Simulation summary

In3P2As (space group #186)
functional: LDA
volume: 25.6 Å^3/atom

Li2TlAsI6 (space group #148)
functional: HSE06
volume: 38.3 Å^3/atom

tetragonal YC2 (space group #139), -1% isotropic strain within the (001) plane
functional: rev-vdW-DF2
volume: 13.5 Å^3/atom
observed: unstrained YC2 (I4/mmm): volume 13.95 Å³/atom (diffraction)

Ba2Sr2Ti2Te7Se (space group #1)
functional: r²SCAN
volume: 36.7 Å^3/atom